First-principles data

rubidium hexafluoromanganate(IV) (space group No. 186), no spin / r2SCAN+rVV10 / computed band gap: 0.00 eV
LiCd<sub>2</sub>AlSe<sub>4</sub> (space group No. 82) / sX-LDA / computed band gap: 2.47 eV
Sc<sub>6</sub>Bi<sub>2</sub>SbTe<sub>3</sub> (space group No. 12), -4.5% biaxial strain in the (001) plane, other dimensions held / DFT-HSE06 / computed band gap: 0.00 eV
xenon (space group No. 69) / DD-RSH-CAM / computed band gap: 10.43 eV; vs measured: Xe (solid): band gap = 9.3 eV (direct)
C<sub>2</sub>H<sub>18</sub>CdN<sub>2</sub>O<sub>12</sub>S<sub>2</sub> (space group No. 2) / HSE06+D3(BJ) / computed band gap: 6.45 eV
Sc<sub>3</sub>Hf<sub>2</sub>ZrRu<sub>3</sub>Ir<sub>3</sub> (space group No. 44) / HISS / computed band gap: 0.00 eV
Cu<sub>2</sub>CdGeS<sub>3</sub>Te (space group No. 8) / GW (G0W0 from HSE06) / computed band gap: 1.22 eV
ordered Sn<sub>0.75</sub>Ge<sub>0.25</sub> (space group No. 122) / DFT-HSE06 / computed band gap: 0.00 eV
Mn<sub>14</sub>VCo (space group No. 123) / PBEsol+DMFT / computed band gap: 0.00 eV
Ba<sub>2</sub>ScAgO<sub>4</sub> (space group No. 123) / DFT-PBEsol / computed band gap: 1.97 eV
Al5N2PAs2 (space group R3m) / DFT-PBEsol / computed band gap: 0.00 eV
BNH<sub>5</sub>Br (space group No. 36) / DFT (LDA) / computed band gap: 4.78 eV
Cu<sub>2</sub>CdSiO<sub>2</sub>Te<sub>2</sub> (space group No. 5) / HSE12 / computed band gap: 1.83 eV
Sr<sub>2</sub>IrPt<sub>3</sub>In<sub>4</sub> (space group No. 115), on the lattice of Sr2IrPt3Al4 / DFT-HSE06 / computed band gap: 0.00 eV
NiZn<sub>2</sub>O<sub>4</sub> (space group No. 74), -1.5% biaxial strain in the (010) plane / DFT-HSE06 (remark: doubtful) / computed band gap: 0.77 eV
Sn<sub>2</sub>SiGe<sub>5</sub>C<sub>2</sub> (space group No. 8), +2% biaxial strain in the (001) plane / DFT-PBEsol / computed band gap: 0.00 eV
Ti<sub>3</sub>Ru<sub>2</sub>Ir (space group No. 139), -1.2% biaxial strain in the (001) plane / DFT-r2SCAN / computed band gap: 0.00 eV
Cr2MoCo5 (space group Cmmm) / DFT-HSE06 / computed band gap: 0.00 eV
ScBi2Sb (space group Cmc21) / DFT-HSE06 / computed band gap: 0.00 eV
carbon disulfide (space group No. 136), at 1 GPa / rVV10 / computed band gap: 2.25 eV
WMo<sub>2</sub>S<sub>5</sub>Te (space group No. 156) / HSE06+D3(BJ) / computed band gap: 0.44 eV
HfZr<sub>2</sub>S<sub>5</sub>Te (space group No. 1), -1% biaxial strain in the (001) plane / LC-ωPBE / computed band gap: 5.72 eV
chalcopyrite magnesium silicon phosphide, -4.5% uniaxial strain along [110], other dimensions held / DFT-HSE06 / computed band gap: 1.96 eV; vs measured: unstrained MgSiP2 (chalcopyrite, I-42d): band gap = 2.34 eV (UV-vis-NIR transmittance)
Hf<sub>3</sub>Ge<sub>2</sub> (space group No. 127), -1.2% biaxial strain in the (001) plane / DFT-PBEsol / computed band gap: 0.00 eV; vs measured: unstrained Hf3Ge2 (P4/mbm): band gap = 0 eV (metallic, no gap)